Li4SbO5 (space group P1) by a learned potential, on a structure that the potential relaxed and DFT didn't -> volume by a learned potential, on a structure that it relaxed and DFT didn't 9.54 Å³ per atom, formation energy by a learned potential, on a structure that it relaxed and DFT didn't -1.957 eV per atom, energy above rivals by a learned potential, on a structure that it relaxed and DFT didn't 73 meV per atom
tetragonal YFe2B2 (space group I4/mmm), double counting: fixed, kelvin: 600 by PBEsol+DMFT at 600 K with a fixed double counting -> magnetic ions' share of the states at the poorer edge of the gap by DMFT, taken as 0 if there is no gap or a wide band sets it 0.0 %
rhombohedral LaFeO3 (space group R-3) by r²SCAN+U -> volume 13.4 Å³/atom [observed: LaFeO3 (Pnma): volume 12.14 Å³/atom (275 K, diffraction)]
tetragonal MnAlSi (space group P4/nmm) by DFT-PBE -> density 4.97 g/cm³, cohesive energy 4.38 eV/atom